We ran vdW-DF-cx on In2SeS in R3m and found that its computed largest Eg near the Fermi energy is 0.431 eV and its computed electronic gap between occupied and empty levels is 0.431 eV.
When a neutral O vacancy (site 3 of 6) in InGa3O6 in Cm (30-atom cell) is calculated with PBE0@PBE, the computed largest Eg near the Fermi energy is 3.091 eV and the computed electronic gap between occupied and empty levels is 3.091 eV. When (In0.25Ga0.75)2O3 (alloy) is measured, the band gap is 4.55 eV (PLD film).
We ran revTPSS on MgZn2S2Se in P3m1 (under +1.5% of biaxial strain in the (0001) plane (on the ordered crystal's own axes)) and found that its computed largest Eg near the Fermi energy is 1.749 eV and its computed electronic gap between occupied and empty levels is 1.749 eV.
When a tin-on-zinc substitution (Sn_Zn) (site 1 of 2) in MgZn4O5 in C2/m (1 in 12) is calculated with PBEsol0, the computed largest Eg near the Fermi energy is 2.564 eV and the computed electronic gap between occupied and empty levels is 2.564 eV. In the lab, Zn0.8Mg0.2O (alloy, wurtzite, P63mc) shows an optical gap of 3.75 eV (film, 300 K, nominal composition, Mg fraction 0.1725 by EDX, Tauc plot of absorption).
When a neutral vacancy on the oxygen sublattice (V_O) (2-fold site) in monoclinic KO3Cl (40-atom cell) is calculated with HSE06+D3(BJ), the computed largest Eg near the Fermi energy is 5.371 eV and the computed electronic gap between occupied and empty levels is 5.371 eV. Experiment gives undoped KO3Cl (P21/m) a band gap of 8.0 eV (reflection and photoemission yield spectra).
When Ga5AlAs6 in R3 is calculated with DFT-PBE, the computed largest Eg near the Fermi energy is 0.390 eV and the computed electronic gap between occupied and empty levels is 0.390 eV.
When a gallium-on-silicon substitution (Ga_Si) (site 1 of 3) in silicon(IV) oxide in C2 (1 in 8) is calculated with DFT-HSE06, the computed largest Eg near the Fermi energy is 5.998 eV, the computed electronic gap between occupied and empty levels is 0.686 eV, the net spin magnetic moment per cell is 1 Bohr magnetons and the maximum site-projected spin moment is 0.332 Bohr magnetons. Experiment gives undoped SiO2 (α-quartz, P3121) a band gap of 8.9 eV.
We ran GFN1-xTB (tight binding) on Ga substituting for Ti in anatase TiO2 in I41/amd (1 in 10) and found that its computed largest Eg near the Fermi energy is 1.847 eV and its computed electronic gap between occupied and empty levels is 0.000 eV. Measurements on undoped TiO2 (anatase, I41/amd) find a band gap of 3.2 eV.
We ran AM05 on a neutral vacancy on the potassium sublattice (V_K) in K2TaNbO6 in Fm-3m (40-atom cell) and found that its computed largest Eg near the Fermi energy is 2.054 eV and its computed electronic gap between occupied and empty levels is 0.000 eV. When undoped KTa0.5Nb0.5O3 (alloy) is measured, the band gap is 3.6 eV.
We ran DFT (LDA) on a silicon-on-phosphorus substitution (Si_P) (4-fold site) in gamma-phosphorus(V) nitride in Imm2 (1 in 12) and found that its computed largest Eg near the Fermi energy is 2.428 eV and its computed electronic gap between occupied and empty levels is 0.000 eV. In the lab, P3N5 (amorphous) shows an optical gap of 5.1 eV (film, approximate value).
We ran DFT-HSE06 on a neutral vacancy on the magnesium sublattice (V_Mg) (site 3 of 3) in Mg3Zn5S8 in Pm (32-atom cell) and found that its computed largest Eg near the Fermi energy is 2.242 eV, its computed electronic gap between occupied and empty levels is 0.625 eV, its net spin magnetic moment per cell is 2 Bohr magnetons and its maximum site-projected spin moment is 0.395 Bohr magnetons.
When Si3GeO8 in Cmmm is calculated with DFT-PBE, the computed largest Eg near the Fermi energy is 3.552 eV and the computed electronic gap between occupied and empty levels is 3.552 eV.
We ran DFT-r2SCAN on a neutral vacancy on the nitrogen sublattice (V_N) (next to 6 Sc) in Sc3InN4 in Pm-3m (32-atom cell) and found that its computed largest Eg near the Fermi energy is 0.515 eV and its computed electronic gap between occupied and empty levels is 0.000 eV.
When a neutral vacancy on the aluminum sublattice (V_Al) in ScGa2AlN4 in P3m1 (32-atom cell) is calculated with DFT-HSE06 (remark: doubtful), the computed largest Eg near the Fermi energy is 1.224 eV, the computed electronic gap between occupied and empty levels is 0.576 eV and the net spin magnetic moment per cell is 3 Bohr magnetons.
When KLiTe in P4/nmm is calculated with DFT-PBEsol, the computed largest Eg near the Fermi energy is 2.490 eV and the computed electronic gap between occupied and empty levels is 2.490 eV.
When elpasolite Cs2NaYF6 in Fm-3m is calculated with HSE06@PBE, the computed largest Eg near the Fermi energy is 9.410 eV and the computed electronic gap between occupied and empty levels is 9.410 eV.
When a sulfur-on-bromine substitution (S_Br) in matlockite-type SrFBr (1 in 8) is calculated with DFT-PBE, the computed largest Eg near the Fermi energy is 3.934 eV and the computed electronic gap between occupied and empty levels is 0.626 eV.
When a neutral B-on-Al antisite (site 1 of 2) in GaAl2BN4 in Aem2 (32-atom cell) is calculated with DFT-PBE, the computed largest Eg near the Fermi energy is 3.034 eV and the computed electronic gap between occupied and empty levels is 3.034 eV.
We ran PBE+D4 on Ga2Al4As3Sb3 in Cm and found that its computed largest Eg near the Fermi energy is 0.376 eV and its computed electronic gap between occupied and empty levels is 0.376 eV.
We ran HSEsol on GaAl3N4 in Pm and found that its computed largest Eg near the Fermi energy is 4.907 eV and its computed electronic gap between occupied and empty levels is 4.907 eV. In the lab, Al0.75Ga0.25N (alloy, wurtzite, P63mc) shows a band gap of 5.25 eV (film, 300 K, deep-UV photoluminescence).
When rutile GeO2 in P42/mnm is calculated with DFT-PBE, the computed largest Eg near the Fermi energy is 1.330 eV and the computed electronic gap between occupied and empty levels is 1.330 eV. As measured, it has a band gap of 4.68 eV (rutile, 10 K, optical absorption).
We ran DFT-PBE on an oxygen-on-nitrogen substitution (O_N) (next to 3 Si) in Ge3Si3N8 in R3 (1 in 16) and found that its computed largest Eg near the Fermi energy is 2.717 eV and its computed electronic gap between occupied and empty levels is 0.000 eV.
We ran TPSS on Ti3N2O3 in Cm and found that its computed largest Eg near the Fermi energy is 1.677 eV and its computed electronic gap between occupied and empty levels is 1.677 eV.
When a neutral P-on-Ga antisite (site 2 of 3) in Ga3Al2P5 in Cm (30-atom cell) is calculated with DFT (LDA), the computed largest Eg near the Fermi energy is 0.717 eV and the computed electronic gap between occupied and empty levels is 0.000 eV.